DFT results

hybrid DFT (HSE06) run on Pb₂HfO₄ in P4₂/mbc finished: computed E_g = 3.25 eV
GW (G0W0@r2SCAN) run on Be₂Si₂C₃ in P-4m2 finished: computed E_g = 1.50 eV
r2SCAN+rVV10 run on Pb₂NbSe₂ in R3m finished: computed E_g = 0.00 eV
r2SCAN+rVV10 run on YAgTe₂ in P-42₁m finished: computed E_g = 1.06 eV
hybrid DFT (HSE06) run on ZnS in P6₄22 finished: computed E_g = 2.74 eV [observed: ZnS (phase not stated): band gap = 3.66 eV (300 K, direct)]
hybrid DFT (HSE06) run on HoGeTe₃ in R-3 (remark: 4f levels left out) finished: computed E_g = 1.31 eV
hybrid DFT (HSE06) run on In₂Ge₂O₇ in Fd-3m finished: computed E_g = 3.06 eV [observed: In2Ge2O7 (C2/m): band gap = 4.43 eV]
DFT (r2SCAN) run on Na₂TcN in Immm finished: computed E_g = 0.00 eV
r2SCAN+U run on Ca3MoO6 in Ia-3 finished: computed E_g = 3.13 eV
r2SCAN+rVV10 run on CsK₂VSe₄ in Pnma finished: computed E_g = 1.45 eV
G0W0 with spin-orbit coupling run on Na₃Ga₃As₄O₁₂ in I-43d finished: computed E_g = 6.94 eV
DFT (r2SCAN) run on Tl₂WO₆ in Aea2 finished: computed E_g = 0.52 eV
hybrid DFT (HSE06) run on CdGa₂SiAs₄ in I-42m finished: computed E_g = 1.18 eV
r2SCAN+rVV10 run on NdSiC₆ in P6/mmm (remark: 4f levels left out) finished: computed E_g = 0.00 eV
hybrid DFT (HSE06) run on SiO₂ in C2 finished: computed E_g = 7.69 eV [observed: SiO2 (phase not stated): band gap = 9.0 eV (indirect)]
DD-r2SCANH with spin-orbit coupling run on SrLa₂O₃S in R3m finished: computed E_g = 4.84 eV
hybrid DFT (HSE06) run on Y2AlN3 in C2/c finished: computed E_g = 2.67 eV
DFT (r2SCAN) run on MnFe₆Al₃ in P2₁/m finished: computed E_g = 0.00 eV
hybrid DFT (HSE06) run on BaZrN₂ in P4/nmm finished: computed E_g = 2.05 eV [observed: band gap = 1.97 eV (polycrystal, optical absorption edge)]
DFT (r2SCAN) run on CsNb₈O₁₄ in C2/m finished: computed E_g = 0.00 eV
hybrid DFT (HSE06) run on Sr₃BeO₄ in Pnma finished: computed E_g = 5.00 eV
hybrid DFT (HSE06) run on Mg₂S₂Cl₃ in C2 finished: computed E_g = 3.11 eV
hybrid DFT (HSE06) run on Mg7AlSbTe7 in Pmm2 finished: computed E_g = 2.74 eV
B3LYP run on Ca₁₅Sn₁₆RuO₄₈ in R3 finished: computed E_g = 2.18 eV
r2SCAN+rVV10 run on ScGaS₃ in P31c finished: computed E_g = 1.68 eV
HSE06+D3 run on CuBSe₂ in P2₁/c finished: computed E_g = 1.25 eV
hybrid DFT (HSE06) run on LiCuAl₂Se₄ in P222₁ finished: computed E_g = 2.93 eV
DFT-PBEsol run on NaSr₂(SO₄)₂(OH) in P3₁ finished: computed E_g = 4.36 eV
r2SCAN+rVV10 run on CsNb₆P₃S₆ in P-62m finished: computed E_g = 0.00 eV
hybrid DFT (HSE06) run on Cu2Mg2(SO4)3 in Pbcn finished: computed E_g = 4.29 eV
DFT-PBEsol run on BaCuGeN in P4/nmm finished: computed E_g = 0.00 eV
hybrid DFT (HSE06) run on Ba3CaMgSi2N6 in Cc finished: computed E_g = 2.86 eV